La3Sn (Pm-3m): calculated and measured properties

Lattice constant a: calculated: PBE 5.048 Å; PBEsol 4.945 Å; r2SCAN 5.044 Å | measured: 5.125 Å (diffraction)
Volume: calculated: LDA 30.27 Å³/atom; PBE 32.13 Å³/atom; PBEsol 30.23 Å³/atom; MACE-MPA-0 (machine-learned potential) 32.09 Å³/atom; r2SCAN 32.14 Å³/atom; AM05 30.48 Å³/atom; PET-OMat-S (machine-learned potential) 32.04 Å³/atom; r2SCAN+rVV10 31.45 Å³/atom; PET-MAD-S 1.6 (machine-learned potential) 32.34 Å³/atom; PBE+D3(BJ) 30.55 Å³/atom; PET-OMAD-S (machine-learned potential) 30.17 Å³/atom; PW91 32.15 Å³/atom; r2SCAN+D3(BJ) 31.32 Å³/atom | measured: 33.65 Å³/atom (diffraction)